Task: estimate the r²SCAN result for trigonal Tl2TiF6 [P-3m1].
Answer: net magnetization 0.00 μB/atom

Q: What does DD-r²SCANH with spin-orbit coupling give for monoclinic Zn2In2GaAs3Te2 [C2]?
A: The DD-r2SCANH minimum direct gap minus fundamental gap is 0.00 eV.

Q: What does r²SCAN give for hexagonal Mg2W3O8 [P6_3mc]?
A: The bulk modulus B_0 is 187 GPa.

Task: estimate the r²SCAN+rVV10 result for 3R-TaS2 [R3m].
Answer: volume 19.6 A^3/atom
Measurements on TaS2 (Fmm2) find a volume of 35.06 Å³/atom (diffraction).

Q: What does r²SCAN+rVV10 give for monoclinic LiTlBa2Mg4W2O8(PO4)4 [C2/m]?
A: The bulk modulus B_0 is 68 GPa.

Task: estimate the r²SCAN result for cubic Nb3Rh4Sb4 [P-43m].
Answer: E_f -0.52 eV per atom

Task: estimate the HSE result for hexagonal LaTa3O9 [P6_3/m].
Answer: theoretical band-gap energy 5.48 eV
When LaTa3O9 (perovskite) is measured, the band gap is 3.87 eV.

Task: estimate the r²SCAN result for tetragonal CsPd2Si2 [I4/mmm].
Answer: E_f -0.35 eV per atom

Q: What does r²SCAN give for tetragonal IrCuZn6 [P4/mmm]?
A: The net magnetization is 0.00 μB/atom.

Task: estimate the derived from HSE06, and from the study of doping limits (r²SCAN, against HSE06's band edges) result for orthorhombic Li2PtS2 [Cmc2_1].
Answer: separation of the n-type and p-type Fermi-level pinning energies 1.29 eV

Task: estimate the r²SCAN+rVV10 result for NaNO3 [Pnma].
Answer: shear modulus G 14 GPa and E 36 GPa
When NaNO3 (nitratine, R-3c) is measured, the shear modulus is 12 GPa (single crystal, 298 K, isotropic average).

Task: estimate the r²SCAN+U+rVV10 result for tetragonal LuCu2O4 [I4_1/a].
Answer: volume 10.4 A^3/atom

Q: What does rev-vdW-DF2 give for rhombohedral Bi2TeS2 [R3m]?
A: The net magnetization is 0.00 μB/atom.

Task: estimate the r²SCAN result for hexagonal Zr4TlB7 [P-6m2].
Answer: theoretical band-gap energy 0.00 eV

Q: What does HSE give for cubic Ba2HoTaO6 [Fm-3m] (remark: 4f levels left out)?
A: The theoretical E_g^dir is 5.00 eV.

Task: estimate the r²SCAN result for a (210) slab of orthorhombic MnP.
Answer: surface energy per unit area 1.30 J/m^2